DFT results

Within GGA-PBE, NiPd in P$\bar{6}$m2 is found to have an energy of formation of 0.1 eV/atom.
When BaSnO3 (Pm-3m) is measured, the volume is 13.87 Å³/atom (diffraction). cubic barium stannate was studied in AM05, where its volume equals 14 Å³/atom.
Ga$_4$PAs$_2$Sb in P3m1 was studied in r²SCAN (remark: without LO-TO splitting), where its top optical phonon equals 360 cm-1.
Within LDA, Ba$_2$BiNbO$_6$ in Pmm2 (remark: doubtful) is found to have a mean electron mass of 2.86 m_e.
Within GLLB-SC, RbBe$_2$BO$_3$F$_2$ in R32 is found to have a hole mass (harmonic mean over directions) of 2.087 m_e.
Within PBE+D3, ordered InP$_{0.5}$As$_{0.5}$ in P$\bar{4}$m2 (remark: doubtful: it includes the strain energy of another functional's geometry) is found to have an energy relative to the R3m order of -1.294 meV/atom.
Within PET-OMAD-S (machine-learned potential), LiMg$_2$Pt in Fm$\bar{3}$m (biaxially strained by +1% in the (111) plane) is found to have a lowest optical phonon at the zone centre (negative if imaginary) of 147.2 cm⁻¹.
Within GGA-PBE, In$_5$AlN$_6$ in R3 (biaxially strained by -3.6% in the (0001) plane, cell otherwise fixed) is found to have a mean electron mass of 0.06 m_e.
InCuO in C2/c (under 2.5 GPa) was studied in GGA-PBEsol, where its volume equals 17 Å³/atom.
Within PBE+D3(BJ), W$_3$MoSe$_6$Te$_2$ in Pmm2 is found to have a volume of 21 Å³/atom.
Within GGA-PBE, Ag$_2$In$_2$TeSe$_3$ in Fmm2 is found to have a computed band gap of 0.0 eV.
Within GGA-PBEsol, Ga$_6$SbBi$_5$ in Cm (-3% uniaxial deformation along [010]) is found to have a uniaxial stress, positive in tension of -1.897 GPa.
HfSnO4 in P-4m2 was studied in HSE, where its computed band gap equals 3.4 eV.
Within MACE-MPA-0 (machine-learned potential), ZnIn$_5$ in R32 (remark: without LO-TO splitting) is found to have a top optical phonon of 110 cm-1.
Pb$_2$SbNbO$_6$ in Amm2 was studied in r²SCAN, where its mean electron mass equals 0.82 m_e.
Within PET-OMat-S (machine-learned potential), Ru$_5$Pt$_3$Ag$_2$ in Cmmm is found to have a volume of 15 Å³/atom.
When GaSb (F-43m) is measured, a = 6.096 Å (zincblende, 298 K). Within GGA-PBEsol, zinc-blende GaSb in F-43m is found to have a mean distance to the nearest neighbour of 2.646 Å, a lattice constant a of 6.111 Å and a mean distance from the Ga site to its 4 nearest neighbours of 2.646 Å.
When Mg (P63/mmc) at ambient pressure is measured, the volume is 23.79 Å³/atom (diffraction). hcp Mg in P63/mmc (at 1.5 GPa) was studied in revTPSS, where its volume equals 22 Å³/atom.
InGaSSe in P-3m1 was studied in HSE06@PBE, where its computed smallest direct gap equals 1.346 eV.
Within r²SCAN, aluminum oxide in R$\bar{3}$ (+2% uniaxial deformation along [0001]) is found to have a hole mass (harmonic mean over directions) of 2.095 m_e.
ordered Ga$_{1.5}$Al$_{0.5}$O$_3$ in R3 (biaxially strained by +2% in the (0001) plane) was studied in GFN1-xTB (tight binding), where its volume equals 11 Å³/atom.
WCrO$_6$ in P4/mmm (under 3 GPa) was studied in LDA, where its density of states within about 0.2 eV of the Fermi level equals 0.418 states/eV per atom.
Within rVV10, HfSSe in P3m1 (+2% uniaxial deformation along [11$\bar{2}$0]) is found to have an energy relative to the unstrained cell of 3.337 meV/atom and a uniaxial stress, positive in tension of 2.212 GPa.
Within GGA-PBE, Cs2YAgF6 in Fm-3m (+3% biaxial strain in the (110) plane) is found to have a static permittivity of 17.
PdPb2 in I4/mcm (+3% uniaxial strain along [001]) was studied in GGA-PBE, where its density of states within about 0.2 eV of the Fermi level equals 0.537 states/eV per atom, its energy relative to the unstrained cell equals 4.028 meV/atom and its uniaxial stress, positive in tension equals 1.661 GPa.
TiNb2TaC4 in P2/m (+3.6% uniaxial strain along [010]) was studied in r2SCAN+rVV10, where its volume equals 11 Å³/atom.
ordered In$_{0.5}$Ga$_{0.5}$N in P3m1 was studied in GFN1-xTB (tight binding), where its elastic constant C44 equals 31.27 GPa, its Poisson's ratio (Hill average) equals 0.310, its Vickers hardness (empirical estimate) equals 5.676 GPa, its longitudinal speed of sound in a polycrystal equals 4.810 km/s, its transverse speed of sound in a polycrystal equals 2.526 km/s and its elastic Debye temperature equals 341.2 K.
ordered Hf$_{0.5}$Zr$_{0.5}$ in P$\bar{6}$m2 (biaxially strained by -4.5% in the (0001) plane, cell otherwise fixed) was studied in r²SCAN, where its density of states within about 0.2 eV of the Fermi level equals 0.805 states/eV per atom, its mean Fermi velocity equals 3.614 10⁵ m/s, its energy relative to the unstrained cell equals 76.86 meV/atom and its mean in-plane stress, positive in tension equals -12.83 GPa.
Pb$_2$CGe in Cm was studied in r²SCAN, where its density of states within about 0.4 eV of the Fermi level equals 0.320 states/eV per atom.
Within PET-OMat-S (machine-learned potential), NaAg$_4$Sb$_2$ in R$\bar{3}$m (under uniaxial strain of +3% in the [1$\bar{1}$00] direction, other dimensions fixed) is found to have an energy relative to the unstrained cell of 5.334 meV/atom and a uniaxial stress, positive in tension of 2.347 GPa.
BaAlGaO$_3$H$_2$ in P$\bar{6}$2c was studied in AM05 (remark: doubtful: it includes the strain energy of another functional's geometry), where its energy of formation equals -1.7 eV/atom.
ordered Si$_{0.5}$Ge$_{0.5}$ in Cm (+1.5% uniaxial deformation along [100]) was studied in GFN1-xTB (tight binding), where its volume equals 23 Å³/atom.